Relaxed structures from a DFT study of vanadium (V, which isn't a vacancy) on Cd's site in CdS (P63mc)

They can include metastable forms and reference structures, such as a clean host or a free molecule. Learned potentials proposed many of the starting structures, and made any amorphous part.

A periodic cell (Cd23S24V, charge +3), relaxed in r2SCAN+rVV10 with forces of up to 0.12 eV/Å left:
48
Lattice="8.2872 0 -6.7361 -4.1436 7.1769 -6.7361 4.1436 7.1769 6.7361" pbc="T T T"
Cd 2.006 8.322 -10.107
S 4.131 4.773 -7.591
S 2.061 8.379 -7.6
S 6.205 8.375 -7.602
Cd 4.083 2.444 -6.689
V 8.285 2.391 -6.731
Cd 2.067 5.985 -6.719
Cd 6.12 6.011 -6.732
Cd 4.137 9.572 -6.716
Cd 8.284 9.556 -6.717
Cd 6.224 13.073 -6.735
S 8.295 2.386 -4.542
S 4.146 2.411 -4.171
S -2.078 5.976 -4.164
S 2.062 5.994 -4.18
S 6.218 5.982 -4.234
S 0.005 9.576 -4.226
S 4.146 9.579 -4.198
S 8.291 9.556 -4.178
S 6.226 13.167 -4.234
Cd 0.018 4.758 -3.472
Cd 4.144 4.824 -3.385
Cd 8.271 4.862 -3.378
Cd -1.98 8.343 -3.37
Cd 2.086 8.385 -3.365
Cd 6.208 8.378 -3.371
Cd 8.266 11.945 -3.383
Cd 0.041 11.951 -3.371
Cd 4.162 11.96 -3.365
S 4.139 4.79 -0.856
S 8.283 4.784 -0.87
S 2.043 8.335 -0.83
S 6.251 8.357 -0.835
S -0.001 11.954 -0.844
S 4.134 11.994 -0.83
S 1.78 1.353 -0.726
S -0.001 4.455 -0.734
S 10.628 8.538 -0.717
Cd 4.143 9.563 -0.071
Cd 4.207 2.454 0.013
Cd 6.215 5.977 0.017
Cd 2.152 5.996 0.058
Cd 2.048 13.066 0.057
S 4.143 9.562 2.495
S 2.088 5.964 2.573
S 6.234 5.985 2.558
Cd 2.085 8.384 3.271
Cd 6.198 8.376 3.263

A periodic cell (Cd23S24V, charge +1, atomic moments summing to 1.8 μB), relaxed in r2SCAN+rVV10 with forces of up to 0.19 eV/Å left:
48
Lattice="8.2872 0 -6.7361 -4.1436 7.1769 -6.7361 4.1436 7.1769 6.7361" pbc="T T T"
S 4.121 4.777 -7.575
S 2.05 8.387 -7.6
S 6.201 8.351 -7.602
Cd 6.192 5.955 -6.755
Cd 6.233 13.15 -6.757
Cd 4.153 2.405 -6.707
V 8.276 2.388 -6.745
Cd 2.052 5.99 -6.736
Cd 8.28 9.541 -6.736
Cd 4.137 9.567 -6.732
S 8.295 2.397 -4.419
S 4.139 2.393 -4.172
S -2.057 5.975 -4.171
S 2.058 5.983 -4.193
S 6.217 5.983 -4.225
S 0.006 9.576 -4.222
S 4.15 9.577 -4.199
S 8.307 9.558 -4.192
S 6.228 13.166 -4.225
Cd 2.052 1.209 -3.362
Cd 6.227 1.195 -3.401
Cd 0.015 4.755 -3.365
Cd 4.144 4.803 -3.382
Cd 8.283 4.794 -3.402
Cd -2.056 8.38 -3.402
Cd 2.077 8.378 -3.373
Cd 6.225 8.374 -3.376
Cd 0.023 11.96 -3.375
Cd 4.155 11.975 -3.377
Cd 8.284 11.955 -3.378
S 8.298 4.787 -0.865
S 1.885 1.287 -0.757
S -0.001 4.579 -0.762
S 4.142 4.789 -0.843
S 2.057 8.328 -0.834
S 6.249 8.371 -0.837
S 10.52 8.472 -0.764
S 0.001 11.942 -0.836
S 4.113 11.987 -0.836
Cd 4.142 9.564 -0.054
Cd 4.123 2.408 -0.017
Cd 2.079 5.949 0.03
Cd 6.22 5.978 0
Cd 2.04 13.151 0.031
S 6.225 6.001 2.543
S 4.153 9.571 2.496
S 2.082 5.99 2.563
Cd 2.105 8.395 3.365

A periodic cell (Cd23S24V, charge -1, atomic moments summing to 3.1 μB), relaxed in r2SCAN+rVV10:
48
Lattice="8.2872 0 -6.7361 -4.1436 7.1769 -6.7361 4.1436 7.1769 6.7361" pbc="T T T"
Cd 4.152 4.806 -10.111
S 4.128 4.777 -7.57
S 6.215 8.346 -7.61
S 2.098 8.366 -7.621
Cd 6.247 5.934 -6.779
Cd 8.265 9.573 -6.754
Cd -2.072 6.024 -6.719
Cd 2.059 5.986 -6.739
Cd 0.051 9.57 -6.745
Cd 4.16 9.553 -6.735
S 8.316 2.392 -4.428
S 4.144 2.401 -4.181
S -2.039 5.988 -4.173
S 2.069 5.991 -4.194
S 6.233 5.984 -4.232
S 0.031 9.591 -4.203
S 4.158 9.585 -4.2
S 8.291 9.587 -4.209
S 6.226 13.176 -4.22
Cd 6.28 1.242 -3.433
Cd 8.299 4.734 -3.428
Cd 4.16 4.807 -3.376
Cd -2.083 8.42 -3.419
Cd 2.091 8.384 -3.355
Cd 6.229 8.369 -3.38
Cd 10.355 8.391 -3.36
Cd 4.165 11.98 -3.359
Cd 2.089 1.21 -3.292
Cd 0.02 4.782 -3.306
S 8.27 4.758 -0.879
S 0.017 4.615 -0.763
S 4.136 4.787 -0.836
S 2.043 8.34 -0.82
S 6.164 8.354 -0.844
S 10.305 8.397 -0.809
S 0.002 11.98 -0.822
S 4.122 11.964 -0.821
S 2.035 1.282 -0.746
V -0.071 2.28 -0.118
Cd 2.04 5.937 0.013
Cd 6.213 5.964 0.004
Cd 10.323 5.971 -0.026
Cd 4.104 9.562 0.014
Cd 8.204 9.568 0.018
S 6.241 6.013 2.548
S 2.085 5.995 2.556
S 4.161 9.572 2.555
Cd 4.171 4.804 3.371

A periodic cell (Cd23S24V, charge -1, atomic moments summing to 1.9 μB), relaxed in r2SCAN+rVV10 with forces of up to 0.10 eV/Å left:
48
Lattice="8.2872 0 -6.7361 -4.1436 7.1769 -6.7361 4.1436 7.1769 6.7361" pbc="T T T"
Cd 6.175 8.413 -10.164
Cd 4.145 4.788 -10.108
S 4.113 4.773 -7.569
S 2.06 8.376 -7.611
S 6.177 8.4 -7.623
Cd 6.158 6.02 -6.754
Cd 4.177 2.38 -6.724
Cd 2.05 5.986 -6.738
Cd 8.264 9.541 -6.733
Cd 4.118 9.588 -6.731
S 8.288 2.407 -4.438
S 4.146 2.4 -4.18
S -2.057 5.985 -4.178
S 2.057 5.988 -4.194
S 6.214 5.994 -4.215
S 0.003 9.572 -4.22
S 4.152 9.573 -4.196
S 8.316 9.563 -4.188
S 6.232 13.171 -4.23
Cd 2.081 1.188 -3.356
Cd 6.264 1.223 -3.421
Cd 8.278 4.747 -3.414
Cd 4.145 4.806 -3.369
Cd 2.073 8.383 -3.363
Cd 6.231 8.381 -3.362
Cd 0.014 11.96 -3.369
Cd 4.169 11.975 -3.377
Cd 0.004 4.784 -3.325
Cd 10.393 8.399 -3.308
S 8.291 4.796 -0.872
S 2.005 1.143 -0.793
S -0.073 4.713 -0.763
S 4.101 4.772 -0.826
S 2.05 8.331 -0.824
S 6.246 8.352 -0.825
S -0.013 11.936 -0.83
S 4.147 11.928 -0.841
S 10.508 8.476 -0.75
V 0.096 2.417 -0.106
Cd 4.121 2.364 -0.024
Cd 6.197 5.949 -0.01
Cd 2.024 5.952 0.043
Cd 10.362 6.02 -0.04
Cd 4.145 9.528 -0.018
Cd 2.075 13.085 0.021
S 6.228 5.982 2.534
S 4.164 9.579 2.528
S 2.075 6.005 2.582

A periodic cell (Cd23S24V, atomic moments summing to 2.5 μB), relaxed in r2SCAN+rVV10:
48
Lattice="8.2872 0 -6.7361 -4.1436 7.1769 -6.7361 4.1436 7.1769 6.7361" pbc="T T T"
Cd 6.179 8.407 -10.162
S 4.114 4.777 -7.571
S 2.064 8.377 -7.608
S 6.182 8.397 -7.617
Cd 6.163 6.015 -6.754
Cd 4.178 2.386 -6.725
Cd 2.051 5.986 -6.739
Cd 8.27 9.54 -6.736
Cd 4.123 9.587 -6.735
S 8.285 2.408 -4.409
S 4.141 2.398 -4.181
S -2.06 5.981 -4.177
S 2.055 5.986 -4.194
S 6.209 5.996 -4.213
S 0.002 9.57 -4.222
S 4.148 9.573 -4.199
S 8.311 9.56 -4.192
S 6.227 13.168 -4.228
Cd 2.078 1.186 -3.355
Cd 6.256 1.218 -3.419
Cd 4.142 4.803 -3.373
Cd 8.277 4.756 -3.412
Cd 2.071 8.38 -3.368
Cd 6.227 8.382 -3.363
Cd 0.011 11.957 -3.372
Cd 4.163 11.974 -3.38
Cd 8.286 11.961 -3.376
Cd 0.002 4.781 -3.321
Cd 10.388 8.393 -3.312
S 8.293 4.797 -0.867
S 2.014 1.143 -0.795
S -0.066 4.718 -0.761
S 4.111 4.776 -0.829
S 2.059 8.339 -0.828
S 6.245 8.361 -0.825
S 10.497 8.469 -0.753
S -0.009 11.935 -0.832
S 4.147 11.933 -0.842
V 0.092 2.412 -0.089
Cd 4.123 2.368 -0.027
Cd 2.033 5.956 0.031
Cd 6.202 5.958 -0.013
Cd 10.367 6.017 -0.039
Cd 4.148 9.537 -0.012
Cd 2.074 13.088 0.023
S 6.223 5.98 2.531
S 4.16 9.578 2.533
S 2.074 6.001 2.571

A periodic cell (Cd23S24V, charge +2, atomic moments summing to 0.9 μB), relaxed in r2SCAN+rVV10 with forces of up to 0.15 eV/Å left:
48
Lattice="8.2872 0 -6.7361 -4.1436 7.1769 -6.7361 4.1436 7.1769 6.7361" pbc="T T T"
Cd 2.063 8.345 -10.134
S 4.126 4.77 -7.586
S 2.055 8.379 -7.608
S 6.202 8.355 -7.603
Cd 4.123 2.422 -6.692
V 8.283 2.387 -6.738
Cd 2.06 5.983 -6.73
Cd 6.166 5.969 -6.749
Cd 8.284 9.54 -6.726
Cd 4.136 9.568 -6.728
Cd 6.235 13.108 -6.748
S 8.303 2.387 -4.487
S 4.148 2.396 -4.165
S -2.058 5.971 -4.163
S 2.064 5.984 -4.188
S 6.224 5.978 -4.233
S 0.012 9.573 -4.235
S 4.156 9.574 -4.202
S 8.309 9.551 -4.186
S 6.231 13.16 -4.233
Cd 0.026 4.748 -3.409
Cd 4.15 4.812 -3.386
Cd 8.289 4.828 -3.399
Cd -2.006 8.361 -3.385
Cd 2.087 8.378 -3.377
Cd 6.225 8.371 -3.378
Cd 8.281 11.945 -3.384
Cd 0.039 11.951 -3.378
Cd 4.164 11.963 -3.369
S 4.149 4.791 -0.852
S 8.296 4.785 -0.874
S 2.051 8.325 -0.84
S 6.258 8.362 -0.839
S 0.002 11.94 -0.844
S 4.122 11.986 -0.832
S 1.829 1.31 -0.73
S -0.008 4.512 -0.743
S 10.584 8.509 -0.749
Cd 4.146 9.557 -0.069
Cd 4.16 2.428 -0.016
Cd 2.119 5.966 0.037
Cd 6.226 5.978 0.013
Cd 2.042 13.109 0.044
S 4.155 9.564 2.489
S 2.094 5.979 2.562
S 6.237 5.996 2.555
Cd 2.108 8.39 3.332
Cd 6.2 8.384 3.328

A periodic cell (Cd47S48V, charge +3), relaxed in r2SCAN+rVV10:
96
Lattice="0 0 13.4722 12.4308 7.1769 0 0 14.3539 0" pbc="T T T"
V 0.001 2.391 0.012
Cd 4.226 2.459 0.033
Cd 2.171 6.017 0.039
Cd 6.209 5.976 0.012
Cd 8.21 9.634 0.04
Cd 2.047 13.048 0.041
Cd 6.214 13.149 0.014
Cd 10.253 13.19 0.034
Cd 12.423 16.746 0.013
Cd 10.374 20.226 0.033
S 0.001 2.389 2.195
S 4.147 2.41 2.533
S 2.09 5.97 2.539
S 6.222 5.981 2.534
S 0.004 9.562 2.535
S 4.147 9.569 2.505
S 8.291 9.588 2.539
S 2.056 13.147 2.541
S 10.344 13.145 2.535
S 6.212 13.158 2.536
S 8.291 16.741 2.502
S 10.378 20.321 2.534
Cd 4.177 4.8 3.414
Cd 0.001 4.894 3.384
Cd 10.263 8.311 3.386
Cd 2.085 8.393 3.37
Cd 6.196 8.369 3.368
Cd 0 11.923 3.417
Cd 4.158 11.941 3.373
Cd 8.258 11.979 3.417
Cd 2.175 15.493 3.386
Cd 6.241 15.547 3.367
Cd 10.354 15.567 3.368
Cd 8.276 19.116 3.366
S 2.06 1.202 5.884
S 0.001 4.766 5.883
S 4.143 4.781 5.929
S 2.078 8.361 5.892
S 6.221 8.379 5.891
S 10.373 8.377 5.885
S 0 11.959 5.932
S 4.132 11.957 5.895
S 8.289 11.959 5.932
S 10.354 15.536 5.891
S 6.208 15.556 5.889
S 8.298 19.136 5.889
Cd 0 2.389 6.729
Cd 2.073 5.984 6.729
Cd 6.231 5.986 6.702
Cd 0 9.547 6.702
Cd 4.144 9.565 6.718
Cd 8.28 9.563 6.729
Cd 2.077 13.152 6.731
Cd 6.2 13.163 6.702
Cd 10.36 13.161 6.733
Cd 4.152 16.742 6.733
Cd 8.286 16.744 6.709
Cd 10.353 20.326 6.732
S 6.231 5.984 9.239
S 0.005 9.552 9.239
S 6.207 13.161 9.24
S 0.005 2.388 9.274
S 2.066 5.982 9.286
S 10.353 5.982 9.288
S 4.148 9.565 9.259
S 8.292 9.553 9.287
S 2.085 13.161 9.288
S 10.374 13.156 9.289
S 4.147 16.733 9.289
S 8.291 16.742 9.251
Cd 0.006 4.782 10.013
Cd 4.17 4.796 10.029
Cd 10.361 8.368 10.008
Cd 0.004 11.931 10.028
Cd 8.267 11.97 10.028
Cd 2.079 15.545 10.012
Cd 2.077 8.39 10.081
Cd 6.2 8.359 10.082
Cd 4.166 11.945 10.08
Cd 6.24 15.537 10.077
Cd 10.361 15.568 10.073
Cd 8.271 19.12 10.076
S 4.139 4.782 12.583
S 8.289 4.806 12.624
S 2.049 8.356 12.629
S 6.242 8.365 12.629
S 4.132 11.983 12.628
S 8.284 11.956 12.582
S 6.19 15.536 12.625
S 10.373 15.527 12.622
S 12.429 19.136 12.582
S 1.792 1.353 12.768
S 10.642 8.534 12.758
S 12.429 11.637 12.766
Cd 8.284 16.743 13.447
Cd 4.143 9.565 13.45

A periodic cell (Cd47S48V, charge +1, atomic moments summing to 1.8 μB), relaxed in r2SCAN+rVV10:
96
Lattice="0 0 13.4722 12.4308 7.1769 0 0 14.3539 0" pbc="T T T"
Cd 4.12 2.41 -0.001
Cd 2.076 5.948 0.018
Cd 6.217 5.981 0
Cd 8.298 9.587 0.018
Cd 10.335 13.125 -0.001
Cd 2.033 13.151 0.02
Cd 6.199 13.155 0.002
Cd 12.424 16.729 0.002
S 0 2.393 2.314
S 4.137 2.397 2.526
S 2.073 5.97 2.538
S 6.223 5.984 2.535
S -0.001 9.562 2.536
S 4.144 9.568 2.532
S 8.298 9.574 2.538
S 10.356 13.146 2.525
S 2.062 13.161 2.54
S 6.209 13.159 2.537
S 8.288 16.746 2.524
S 10.37 20.338 2.524
Cd 2.078 1.2 3.334
Cd 10.363 8.367 3.335
Cd 12.425 11.966 3.335
Cd 4.159 4.787 3.382
Cd 2.073 8.376 3.381
Cd 6.214 8.373 3.381
Cd 4.144 11.957 3.382
Cd 8.277 11.97 3.383
Cd 10.356 15.547 3.372
Cd 6.218 15.552 3.373
Cd 8.292 19.137 3.372
Cd 12.425 19.125 3.383
S 2.058 1.206 5.859
S 4.14 4.778 5.917
S 2.072 8.366 5.917
S 6.221 8.377 5.918
S 10.377 8.381 5.861
S 12.43 11.943 5.86
S 4.136 11.964 5.919
S 8.293 11.961 5.918
S 10.359 15.538 5.91
S 6.206 15.553 5.91
S 8.296 19.142 5.91
S 12.428 19.142 5.919
Cd 0.002 2.392 6.71
Cd 4.132 2.386 6.743
Cd 2.062 5.971 6.737
Cd 6.219 5.98 6.736
Cd 10.361 5.994 6.742
Cd 4.143 9.569 6.748
Cd 8.301 9.565 6.737
Cd 10.37 13.148 6.744
Cd 2.068 13.171 6.738
Cd 6.213 13.159 6.738
Cd 8.287 16.745 6.733
Cd 12.428 16.742 6.737
S 0.003 2.391 9.251
S 4.124 2.38 9.297
S 2.055 5.969 9.29
S 6.221 5.983 9.275
S 10.362 6.004 9.296
S 0.002 9.562 9.276
S 4.144 9.568 9.289
S 8.308 9.555 9.289
S 10.38 13.14 9.297
S 2.072 13.178 9.291
S 6.211 13.156 9.277
S 8.289 16.743 9.273
Cd 2.053 1.202 10.103
Cd 0.008 4.76 10.102
Cd 4.15 4.787 10.082
Cd 2.072 8.369 10.103
Cd 6.22 8.374 10.101
Cd 10.38 8.388 10.1
Cd 0.002 11.955 10.081
Cd 4.141 11.961 10.102
Cd 8.283 11.959 10.081
Cd 6.217 15.548 10.094
Cd 10.36 15.545 10.092
Cd 8.29 19.136 10.091
S 4.135 4.781 12.622
S 8.309 4.807 12.636
S 2.054 8.327 12.646
S 6.25 8.381 12.645
S 4.103 11.986 12.646
S 8.276 11.953 12.621
S 10.362 15.504 12.637
S 6.169 15.551 12.638
S 12.426 19.13 12.622
S 1.906 1.277 12.699
S 10.514 8.464 12.699
S 12.424 11.771 12.7
V 12.429 9.564 13.447
Cd 4.136 9.564 13.464
Cd 8.279 16.739 13.456
Cd 10.381 20.33 13.47

A periodic cell (Cd47S48V, atomic moments summing to 2.5 μB), relaxed in r2SCAN+rVV10:
96
Lattice="0 0 13.4722 12.4308 7.1769 0 0 14.3539 0" pbc="T T T"
Cd 2.025 5.948 0.007
Cd 8.334 9.565 -0.001
Cd 2.071 13.089 0.014
S 12.429 9.584 2.325
S 4.136 2.39 2.525
S 2.068 5.976 2.541
S 6.214 5.979 2.534
S 10.363 5.988 2.517
S 0 9.568 2.535
S 4.144 9.564 2.537
S 8.289 9.571 2.537
S 2.071 13.153 2.542
S 6.212 13.158 2.533
S 10.347 13.166 2.534
S 8.283 16.752 2.528
Cd 2.024 1.223 3.304
Cd 10.402 8.396 3.305
Cd 12.415 11.925 3.316
Cd 4.146 4.779 3.366
Cd 8.297 4.795 3.36
Cd 2.07 8.371 3.373
Cd 6.221 8.372 3.371
Cd 4.144 11.959 3.371
Cd 8.285 11.963 3.37
Cd 6.209 15.553 3.359
Cd 10.354 15.552 3.366
Cd 12.421 19.14 3.365
S 2.057 1.206 5.854
S 4.141 4.781 5.907
S 8.296 4.794 5.901
S 2.073 8.366 5.913
S 6.225 8.375 5.911
S 10.382 8.383 5.853
S 12.429 11.945 5.863
S 4.142 11.958 5.91
S 8.291 11.957 5.91
S 10.358 15.545 5.905
S 6.208 15.554 5.899
S 12.422 19.142 5.905
Cd 0.003 2.394 6.738
Cd 4.126 2.384 6.728
Cd 2.057 5.966 6.733
Cd 6.216 5.978 6.733
Cd 10.361 6.006 6.735
Cd -0.001 9.57 6.729
Cd 4.147 9.564 6.739
Cd 8.312 9.559 6.731
Cd 10.372 13.148 6.73
Cd 2.067 13.173 6.712
Cd 6.217 13.158 6.726
Cd 8.285 16.751 6.721
S 0.016 2.397 9.278
S 2.055 5.969 9.279
S 6.211 5.977 9.272
S 10.364 6.008 9.281
S 0.007 9.567 9.267
S 4.15 9.558 9.278
S 8.313 9.554 9.274
S 2.079 13.153 9.253
S 6.219 13.153 9.264
S 10.371 13.151 9.273
S 4.134 16.737 9.274
S 8.288 16.752 9.26
Cd 4.138 4.781 10.1
Cd 8.293 4.792 10.092
Cd 2.073 8.364 10.105
Cd 6.23 8.371 10.103
Cd 0.002 11.963 10.086
Cd 4.147 11.954 10.094
Cd 8.292 11.954 10.089
Cd 12.427 11.957 10.149
Cd 2.074 15.53 10.111
Cd 6.219 15.547 10.088
Cd 10.359 15.55 10.085
Cd 10.385 8.39 10.158
S 4.114 4.77 12.638
S 8.298 4.821 12.633
S 2.063 8.343 12.646
S 6.251 8.364 12.642
S 4.144 11.927 12.633
S 8.268 11.956 12.626
S 6.205 15.548 12.63
S 10.34 15.563 12.626
S 12.42 19.123 12.624
S 10.492 8.465 12.697
S 12.357 11.903 12.696
S 2.049 15.489 12.658
V 0.109 2.404 13.367
Cd 10.378 6.033 13.444
Cd 6.196 5.969 13.466
Cd 4.154 9.533 13.469
Cd 6.202 13.151 13.467
Cd 10.309 13.182 13.468
Cd 4.125 16.725 13.458
Cd 12.424 16.734 13.469
Cd 8.273 16.772 13.46

A periodic cell (Cd47S48V, charge +2, atomic moments summing to 0.9 μB), relaxed in r2SCAN+rVV10:
96
Lattice="0 0 13.4722 12.4308 7.1769 0 0 14.3539 0" pbc="T T T"
Cd 4.163 2.435 0.008
Cd 2.108 5.974 0.023
Cd 6.214 5.982 0.009
Cd 8.256 9.61 0.039
V 12.428 9.562 0.003
Cd 2.031 13.111 0.032
Cd 10.302 13.146 0.021
Cd 6.199 13.151 0.011
Cd 12.417 16.732 0.01
Cd 10.378 20.291 0.016
S 0.015 2.388 2.254
S 4.141 2.406 2.524
S 2.083 5.971 2.534
S 6.223 5.984 2.538
S 0.001 9.564 2.54
S 4.147 9.57 2.528
S 8.303 9.58 2.548
S 10.351 13.141 2.538
S 2.056 13.159 2.543
S 6.211 13.158 2.541
S 8.29 16.744 2.521
S 10.375 20.332 2.527
Cd 10.339 8.347 3.347
Cd 0.004 4.833 3.352
Cd 4.168 4.795 3.397
Cd 2.078 8.384 3.38
Cd 6.21 8.373 3.382
Cd 4.149 11.953 3.384
Cd 8.268 11.974 3.405
Cd 2.132 15.527 3.367
Cd 6.227 15.55 3.374
Cd 10.356 15.553 3.378
Cd 8.286 19.13 3.375
Cd 12.427 19.114 3.403
S 2.059 1.208 5.876
S 0.002 4.766 5.865
S 4.143 4.781 5.925
S 2.076 8.363 5.91
S 6.222 8.38 5.912
S 10.379 8.381 5.863
S 0 11.964 5.931
S 4.134 11.963 5.914
S 8.293 11.961 5.932
S 10.359 15.536 5.909
S 6.207 15.556 5.905
S 8.299 19.14 5.906
Cd -0.001 2.393 6.718
Cd 2.067 5.976 6.733
Cd 6.224 5.984 6.725
Cd 10.359 5.99 6.736
Cd 0 9.559 6.728
Cd 4.145 9.568 6.742
Cd 8.298 9.563 6.733
Cd 2.072 13.165 6.739
Cd 6.211 13.161 6.729
Cd 10.37 13.152 6.743
Cd 4.142 16.743 6.742
Cd 8.289 16.744 6.728
S 0.007 2.391 9.26
S 2.063 5.974 9.288
S 6.226 5.985 9.264
S 10.361 5.999 9.29
S 0.003 9.562 9.266
S 4.147 9.569 9.284
S 8.311 9.554 9.289
S 10.383 13.142 9.299
S 2.075 13.178 9.296
S 6.213 13.157 9.267
S 4.131 16.735 9.299
S 8.292 16.743 9.272
Cd 2.062 1.203 10.075
Cd 0.015 4.768 10.069
Cd 4.162 4.795 10.06
Cd 2.074 8.379 10.094
Cd 6.217 8.372 10.093
Cd 10.379 8.379 10.077
Cd 0.001 11.947 10.063
Cd 4.15 11.958 10.098
Cd 8.278 11.963 10.063
Cd 6.228 15.544 10.089
Cd 10.362 15.552 10.088
Cd 8.286 19.132 10.083
S 4.133 4.787 12.606
S 8.302 4.812 12.632
S 2.049 8.337 12.64
S 6.246 8.377 12.639
S 4.108 11.982 12.644
S 8.276 11.954 12.61
S 6.178 15.545 12.635
S 10.361 15.51 12.636
S 12.421 19.129 12.61
S 10.575 8.522 12.726
S 12.402 11.69 12.73
S 1.847 1.311 12.763
Cd 4.138 9.563 13.465
Cd 8.28 16.743 13.458

A periodic cell (Cd23S24V, charge +3), relaxed in HSE06:
48
Lattice="8.2872 0 -6.7361 -4.1436 7.1769 -6.7361 4.1436 7.1769 6.7361" pbc="T T T"
Cd 1.996 8.313 -10.107
S 4.13 4.778 -7.589
S 2.062 8.38 -7.606
S 6.204 8.37 -7.606
V 8.28 2.39 -6.739
Cd 4.073 2.456 -6.681
Cd 2.065 5.988 -6.719
Cd 6.109 6.015 -6.729
Cd 4.138 9.572 -6.715
Cd 8.281 9.554 -6.716
Cd 6.228 13.057 -6.728
S 8.295 2.388 -4.575
S 4.145 2.409 -4.166
S -2.075 5.975 -4.161
S 2.06 5.992 -4.179
S 6.215 5.981 -4.236
S 0.004 9.577 -4.227
S 4.147 9.575 -4.198
S 8.292 9.554 -4.176
S 6.226 13.163 -4.232
Cd 0.019 4.755 -3.481
Cd 4.142 4.823 -3.382
Cd 8.269 4.88 -3.376
Cd -1.969 8.34 -3.37
Cd 2.086 8.386 -3.364
Cd 6.206 8.377 -3.368
Cd 8.266 11.942 -3.381
Cd 0.042 11.952 -3.371
Cd 4.159 11.957 -3.364
S 4.141 4.79 -0.854
S 8.288 4.784 -0.874
S 2.04 8.332 -0.828
S 6.257 8.358 -0.831
S 0.001 11.952 -0.844
S 4.129 11.999 -0.827
S 1.758 1.369 -0.715
S 0.001 4.429 -0.719
S 10.65 8.548 -0.712
Cd 4.143 9.563 -0.08
Cd 4.219 2.461 0.016
Cd 6.219 5.977 0.017
Cd 2.165 6.001 0.064
Cd 2.045 13.054 0.063
S 4.145 9.565 2.488
S 2.087 5.968 2.576
S 6.235 5.989 2.559
Cd 2.09 8.388 3.257
Cd 6.194 8.378 3.251

A periodic cell (Cd23S24V, charge +2, net moment 1 μB), relaxed in HSE06:
48
Lattice="8.2872 0 -6.7361 -4.1436 7.1769 -6.7361 4.1436 7.1769 6.7361" pbc="T T T"
Cd 2.061 8.339 -10.138
S 4.127 4.772 -7.582
S 2.057 8.381 -7.615
S 6.203 8.354 -7.605
Cd 4.115 2.429 -6.686
Cd 2.06 5.986 -6.732
Cd 6.154 5.977 -6.743
Cd 8.282 9.541 -6.726
Cd 4.137 9.567 -6.727
Cd 6.236 13.106 -6.745
S 8.313 2.387 -4.493
S 4.148 2.395 -4.16
S -2.059 5.969 -4.162
S 2.065 5.984 -4.19
S 6.224 5.977 -4.23
S 8.309 9.55 -4.186
S 0.012 9.575 -4.236
S 4.155 9.573 -4.202
S 6.231 13.156 -4.234
Cd 0.028 4.749 -3.422
Cd 4.15 4.812 -3.383
Cd 8.29 4.835 -3.399
Cd -1.993 8.354 -3.383
Cd 2.086 8.379 -3.376
Cd 6.223 8.371 -3.376
Cd 8.28 11.942 -3.381
Cd 0.037 11.952 -3.376
Cd 4.162 11.961 -3.368
S 8.301 4.786 -0.877
S 4.148 4.792 -0.849
S 2.047 8.321 -0.837
S 6.26 8.364 -0.835
S 10.588 8.532 -0.762
S -0.001 11.941 -0.843
S 4.121 11.989 -0.831
S 1.833 1.3 -0.709
S -0.031 4.503 -0.749
Cd 4.144 9.558 -0.071
V 0.002 2.385 -0.003
Cd 4.17 2.433 -0.013
Cd 2.119 5.966 0.038
Cd 6.228 5.978 0.011
Cd 2.04 13.094 0.049
S 4.158 9.565 2.488
S 2.093 5.979 2.56
S 6.236 5.997 2.555
Cd 2.109 8.39 3.317
Cd 6.198 8.383 3.323

A periodic cell (Cd23S24V, charge +1, net moment 2 μB), relaxed in HSE06:
48
Lattice="8.2872 0 -6.7361 -4.1436 7.1769 -6.7361 4.1436 7.1769 6.7361" pbc="T T T"
S 4.122 4.778 -7.575
S 2.054 8.385 -7.6
S 6.203 8.355 -7.602
Cd 6.186 5.965 -6.754
Cd 6.23 13.141 -6.753
Cd 4.141 2.409 -6.708
V 8.28 2.389 -6.742
Cd 2.054 5.989 -6.736
Cd 8.28 9.544 -6.736
Cd 4.138 9.567 -6.73
S 8.293 2.396 -4.393
S 4.138 2.395 -4.174
S -2.06 5.975 -4.171
S 2.059 5.984 -4.194
S 6.216 5.984 -4.225
S 0.007 9.575 -4.221
S 4.15 9.576 -4.199
S 8.304 9.558 -4.193
S 6.226 13.162 -4.223
Cd 6.217 1.188 -3.398
Cd 0.014 4.759 -3.376
Cd 4.144 4.804 -3.381
Cd 8.282 4.802 -3.399
Cd -2.049 8.377 -3.399
Cd 2.078 8.378 -3.373
Cd 6.223 8.375 -3.375
Cd 0.024 11.959 -3.374
Cd 4.154 11.971 -3.375
Cd 8.282 11.952 -3.378
S 8.297 4.785 -0.865
S 1.908 1.273 -0.767
S -0.002 4.603 -0.77
S 4.144 4.79 -0.842
S 2.056 8.332 -0.834
S 6.246 8.371 -0.836
S 10.504 8.463 -0.771
S 0 11.943 -0.836
S 4.116 11.986 -0.836
Cd 4.141 9.564 -0.052
Cd 4.135 2.41 -0.014
Cd 2.087 5.958 0.03
Cd 6.222 5.979 0.001
Cd 2.043 13.14 0.031
S 6.226 5.998 2.544
S 4.151 9.572 2.498
S 2.082 5.989 2.563
Cd 2.1 8.394 3.356
Cd 6.196 8.383 3.362
